Computed values

HSE06 predicts that geikielite (MgTiO3) has a frequency of the highest optical mode at Γ with LO–TO splitting of 830 cm⁻¹.

HSE06, corrected for spin-orbit coupling gives beta-AgI (P63mc) a formation enthalpy of -0.41 eV per atom. When it is measured, the formation enthalpy is -0.323 eV/atom (hexagonal).

revTPSS predicts that defect chalcopyrite ZnGa2S4 (I-4) has a calculated direct gap E_g^dir of 2.51 eV.

diffusion Monte Carlo predicts that antifluorite Rb2S (Fm-3m) (on the r2SCAN+rVV10 structure) has an atomisation energy per atom of 2.74 eV per atom. As measured, it has a cohesive energy of 2.75 eV per atom (heats of formation).

BEEF-vdW gives hexagonal WC a formation enthalpy of -0.12 eV per atom. As measured, WC (P-6m2) has a formation enthalpy of -37.7 kJ/mol (298 K).

HSE06 predicts that Li2SiO3 (Cmc21) has a calculated direct gap E_g^dir of 7.48 eV.

RPBE gives Li2B4O7 (I41cd) (remark: it relaxed far from the starting structure) an elastic tensor component C33 of 42.2 GPa, an elastic tensor component C44 of 53.6 GPa and an elastic tensor component C66 of 52.9 GPa. When Li2B4O7 (I41cd) is measured, the C33 is 54.8 GPa, the C44 is 57.8 GPa (single crystal, 298 K) and the C66 is 46.7 GPa (tetragonal (4mm), single crystal).

revPBE predicts that BaLa2In2S7 (Pbam) has a lattice parameter a of 11.852 Å, a unit-cell edge length b of 12.680 Å and a c-axis lattice parameter of 4.123 Å.

r2SCAN0 predicts that GdFe3(BO3)4 (R32) has a spin moment per Gd atom of 6.93 μ_B and a spin moment per Fe atom of 4.14 μ_B.

rev-vdW-DF2 predicts that FeB-type YNi (Pnma) has a cell volume per atom of 19.7 A^3/atom. When it is measured, the volume is 20.34 Å³/atom (diffraction).

PBE predicts that skutterudite RhSb3 has an elastic tensor component C33 of 172 GPa, an elastic tensor component C44 of 45.6 GPa and an elastic tensor component C66 of 45.6 GPa.

vdW-DF-cx predicts that ilmenite NaBiO3 (R-3) has a cell volume per atom of 14.7 A^3/atom. In the lab, it shows a volume of 14.31 Å³/atom (diffraction).

PBE gives orthorhombic SrZrO3 (Pnma) a cell volume per atom of 14.1 A^3/atom. As measured, SrZrO3 (Pnma) has a volume of 13.79 Å³/atom (diffraction).

r2SCAN+D3 predicts that LuNi2B2C (I4/mmm) has a bulk modulus K of 209 GPa.

G0W0 from r2SCAN predicts that cubic BaSnO3 (based on the r2SCAN crystal structure) has a calculated electronic band gap of 3.04 eV. As measured, it has a band gap of 3.1 eV (perovskite).

B3LYP predicts that BiSbTeSe2 (R3m) (remark: it relaxed far from the starting structure; of the electrons alone, at long wavelengths) has a n of 3.17 and a birefringence Δn of 2.05.